Simulation summary

crystal  space group  experiment  theory  remark  formation energy from the elements [eV/atom]
AgAlSe2  P42/m  -  LDA  -  -0.47
Cu₂AuAgSr₂Si₄  C222  -  r²SCAN+rVV10  -  -0.39
Pb2NbO4  I4/mmm  -  SCAN+rVV10  -  -1.88
CdAg₂SiS₂Se₂  Fmm2  -  LAK  doubtful: it includes the strain energy of another functional's geometry  -0.56
Cd2SnSiAs4  I-42m  -  LDA  -  -0.04
Ga₂GeSe  I4̄2d  -  PBEsol  -  -0.27
ordered Al₀.₇₅Ga₀.₂₅P₀.₂₅Sb₀.₇₅  Amm2  -  MACE-MPA-0 (machine-learned potential)  -  -0.21
Al₄CuPdLa₂  Amm2  -  r2SCAN  -  -0.63
SnC₂N₂S₂  P1̄  -  r2SCAN  doubtful: it includes the strain energy of another functional's geometry  0.07
Cu₂ScLuO₂Se₂  P4mm  -  HSE06  -  -2.06
GaTi₃B₄  Pmmm  -  PBEsol  -  -0.92
ordered W₁.₅Mo₁.₅AlC₂  P3̄m1  -  r²SCAN+SOC  -  0.04
TlCu₄Ca  F4̄3m  -  HSE06  -  -0.12
SiSe₂  P2₁/c  SiSe2 (Ibam): formation enthalpy -180 kJ/mol (298 K, thermochemical tables)  rVV10  -  -0.37
NbMoZrN₃  P3m1  -  vdW-DF3-opt1  -  -1.20
In₃P₂N  Imm2  -  PET-MAD-S 1.6 (machine-learned potential)  -  -0.21